DFT results

Calculations on Hf_Ta in theta-tantalum(III) nitride (site fraction 1/18) with r2SCAN meta-GGA yield a lattice constant a of 2.947 Å, a lattice constant c of 2.891 Å, a mean distance from the doped site to its 6 nearest neighbours of 2.258 Å and a change in volume per atom of 0.512 %.
Calculations on tetragonal AsBrNa₄ (I4/mmm, no. 139) with DFT (PBE) yield a lattice constant a of 6.706 Å and a lattice constant c of 7.801 Å.
Calculations on Sn_Ge (site 2 of 3) in monoclinic Ge₃Si₁₁ (Cm, no. 8) (site fraction 1/6) with r2SCAN meta-GGA yield a lattice constant a of 27.86 Å, a lattice constant b of 3.904 Å, a lattice constant c of 5.515 Å, a mean distance from the doped site to its 4 nearest neighbours of 2.552 Å and a change in volume per atom of 1.705 %.
With DFT (PBEsol), we obtain for S_As in rhombohedral AsBiSiZn (R3m, no. 160) (site fraction 1/7) a lattice constant a of 4.161 Å, a lattice constant c of 20.49 Å, a mean distance from the doped site to its 4 nearest neighbours of 2.397 Å and a change in volume per atom of -0.055 %.
Calculations on Cu_Zn in orthorhombic Cd₂SeTe₂Zn (Imm2, no. 44) (site fraction 1/5) with DFT (PBEsol) yield a lattice constant a of 4.355 Å, a lattice constant b of 4.391 Å, a lattice constant c of 18.65 Å, a mean distance from the doped site to its 4 nearest neighbours of 2.505 Å and a change in volume per atom of -0.964 %.
Calculations on S_N (next to 6 Y) in rhombohedral Y₂Sc₂AlN₅ (yttrium scandium aluminum nitride) (R3m, no. 160) (site fraction 1/15) with DFT (PBEsol) yield a lattice constant a of 3.257 Å, a lattice constant c of 39.74 Å, a mean distance from the doped site to its 6 nearest neighbours of 2.538 Å and a change in volume per atom of 2.926 %.
With DFT (PBEsol), we obtain for an atomically thin sheet of AsClInLu a lattice constant a of 3.917 Å and a height between the outermost atoms of 4.894 Å.
With PBE+D3(BJ), we obtain for trigonal ordered MoSSe₀.₅Te₀.₅ (P3m1, no. 156) a lattice constant a of 3.265 Å and a lattice constant c of 12.66 Å.
Calculations on tetragonal Ag₂CdIN (P4/mmm, no. 123) with DFT (PBE) yield a lattice constant a of 4.825 Å, a lattice constant c of 4.386 Å, a density of 7.628 g/cm³, a mean distance to the nearest neighbour of 2.494 Å and a mean distance from Cd to its 2 nearest neighbours of 2.193 Å.
Calculations on C_N (site 3 of 5) in orthorhombic ordered Ta₀.₂Nb₀.₈N (Amm2, no. 38) (doped with 20% carbon) with r2SCAN meta-GGA yield a lattice constant a of 2.871 Å, a lattice constant b of 2.973 Å, a lattice constant c of 25.70 Å, a mean distance from the doped site to its 6 nearest neighbours of 2.237 Å and a change in volume per atom of 1.073 %.
With DFT (PBEsol), we obtain for MgZnO2 (P3m1) (under +3% of biaxial strain in the (0001) plane) a lattice constant a of 3.365 Å and a lattice constant c of 4.902 Å.
Calculations on trigonal ordered Cd₀.₅Zn₀.₅O (P3m1, no. 156) with DFT (PBEsol) yield a lattice constant a of 3.379 Å, a lattice constant c of 5.637 Å, a density of 6.249 g/cm³, a mean distance to the nearest neighbour of 2.018 Å and a shortest distance between two atoms of 1.939 Å.
With DFT (PBE), we obtain for Si4GeSn3 (P2) a lattice constant a of 5.916 Å, a lattice constant b of 5.977 Å and a lattice constant c of 5.934 Å.
Calculations on Ga substituting for Sn (site 1 of 2) in SnGeSiN4 (Pm) (1 in 4) with DFT (PBE) yield a lattice constant a of 7.992 Å, a lattice constant b of 3.123 Å, a lattice constant c of 8.236 Å, a mean distance from the doped site to its 4 nearest neighbours of 1.895 Å and a change in volume per atom of -1.312 %.
Calculations on tetragonal TaS₄ (tantalum sulfide) (P4/mcc, no. 124) with r2SCAN meta-GGA yield a lattice constant a of 5.537 Å, a lattice constant c of 6.154 Å, a density of 5.443 g/cm³, a mean distance to the nearest neighbour of 2.258 Å and a mean distance from Ta to its 8 nearest neighbours of 2.559 Å.
As measured, AlTaO4 (alumotantite, Pbcn) has a density of 7.47 g/cm³. Calculations on tetragonal AlTaO₄ (aluminum orthotantalate) (I4₁md, no. 109) with DFT (PBE) yield a lattice constant a of 6.536 Å, a lattice constant c of 5.961 Å, a density of 7.092 g/cm³, a mean distance to the nearest neighbour of 1.921 Å and a shortest distance between two atoms of 1.905 Å.
With r2SCAN meta-GGA, we obtain for substitutional vanadium on the Zr site in hexagonal ordered Hf₀.₅Zr₀.₅N (P6̄m2, no. 187) (site fraction 1/9) a lattice constant a of 3.140 Å, a lattice constant c of 5.445 Å, a mean distance from the doped site to its 6 nearest neighbours of 2.233 Å and a change in volume per atom of -1.409 %.
Experiment gives HfO2 (phase not stated) a density of 10.01 g/cm³. Calculations on rutile HfO2 (P42/mnm) with DFT (PBEsol) yield a lattice constant a of 4.811 Å, a lattice constant c of 3.198 Å, a density of 9.444 g/cm³, a mean distance to the nearest neighbour of 2.076 Å and a mean distance from Hf to its 6 nearest neighbours of 2.077 Å.
With DFT (PBEsol), we obtain for Ge_Al (6-fold site) in monoclinic GaAlO₃ (gallium aluminum oxide) (Cm, no. 8) (site fraction 1/6) a lattice constant a of 12.19 Å, a lattice constant b of 3.010 Å, a lattice constant c of 5.767 Å, a mean distance from the doped site to its 6 nearest neighbours of 2.043 Å and a change in volume per atom of 2.723 %.
In the lab, FeB (Cmcm) shows a = 2.951, b = 7.564, c = 2.953 Å (powder, X-ray diffraction, on the paper's own axes). In the lab, FeB (Pnma) shows a density of 6.75 g/cm³. With DFT (PBE), we obtain for orthorhombic FeB (iron monoboride) (Cmcm, no. 63) a lattice constant a of 2.892 Å, a lattice constant b of 7.527 Å, a lattice constant c of 2.947 Å, a density of 6.902 g/cm³, a mean distance to the nearest neighbour of 1.971 Å and a shortest distance between two atoms of 1.805 Å.
Calculations on monoclinic GeN₂OSi (Cc, no. 9) with DFT (PBEsol) yield a lattice constant a of 9.175 Å, a lattice constant b of 5.668 Å and a lattice constant c of 5.005 Å.
With DFT (PBEsol), we obtain for a (0001) thin film of Mn-Ir compound Mn₃Ir (~8 Å thick) a lattice constant a of 5.115 Å, a mean distance to the nearest neighbour of 2.354 Å and a height between the outermost atoms of 5.981 Å.
With r2SCAN meta-GGA, we obtain for Sb_C in α-cristobalite-like carbon dioxide (doped with 25% antimony) a lattice constant a of 4.220 Å, a lattice constant c of 6.727 Å, a mean distance from the doped site to its 4 nearest neighbours of 2.019 Å and a change in volume per atom of 31.35 %.
Calculations on rhombohedral Pt-Ni-Cu-Al compound PtNiCuAl₃ (R3m, no. 160) with r2SCAN meta-GGA yield a lattice constant a of 4.028 Å and a lattice constant c of 20.21 Å.
Calculations on tetragonal ordered Cd₀.₅Hg₀.₅BrI (P4̄m2, no. 115) with PBE+D3(BJ) yield a lattice constant a of 4.316 Å and a lattice constant c of 11.80 Å.
With r2SCAN+D3(BJ), we obtain for Te substituting for Se in HfSn2S5Se (P3m1) (1 in 4) a lattice constant a of 3.690 Å, a lattice constant c of 18.08 Å, a mean distance from the doped site to its 3 nearest neighbours of 2.839 Å and a change in volume per atom of 1.329 %.
With DFT (PBEsol), we obtain for In_Ag in hexagonal Ag-Li-Ga compound Ag₃Li₃Ga₂ (P6̄m2, no. 187) (site fraction 1/9) a lattice constant a of 5.709 Å, a lattice constant c of 4.485 Å, a mean distance from the doped site to its 12 nearest neighbours of 2.867 Å and a change in volume per atom of 2.052 %.
When NiAl (Pm-3m) is measured, the density is 5.9 g/cm³ (298 K). With DFT-LDA, we obtain for hexagonal NiAl (nickel monoaluminide) (P6/mmm, no. 191) a lattice constant a of 4.846 Å, a lattice constant c of 3.935 Å, a density of 5.332 g/cm³, a mean distance to the nearest neighbour of 2.416 Å and a shortest distance between two atoms of 2.414 Å.
Calculations on Hf_Sc (site 3 of 3) in monoclinic BCNb₂Sc₂ (Cm, no. 8) (doped with 25% hafnium) with DFT (PBE) yield a lattice constant a of 11.18 Å, a lattice constant b of 6.494 Å, a lattice constant c of 6.467 Å, a mean distance from the doped site to its 3 nearest neighbours of 2.321 Å and a change in volume per atom of -0.722 %.
Calculations on Zr_W in orthorhombic WRuP₂ (tungsten ruthenium phosphide) (Pmn2₁, no. 31) (doped with 12.5% zirconium) with DFT (PBEsol) yield a lattice constant a of 3.123 Å, a lattice constant b of 5.754 Å, a lattice constant c of 6.216 Å, a mean distance from the doped site to its 6 nearest neighbours of 2.580 Å and a change in volume per atom of 2.001 %.
As measured, SiO2 (P42/mnm) has a = 4.18, c = 2.667 Å (stishovite). With r2SCAN meta-GGA, we obtain for stishovite (silicon(IV) oxide) (P4₂/mnm, no. 136) a lattice constant a of 4.185 Å and a lattice constant c of 2.669 Å.
With DFT (PBE), we obtain for an atomically thin sheet of Mo₃S₄Se₂ a lattice constant a of 3.229 Å, a lattice constant b of 16.76 Å and a height between the outermost atoms of 3.296 Å.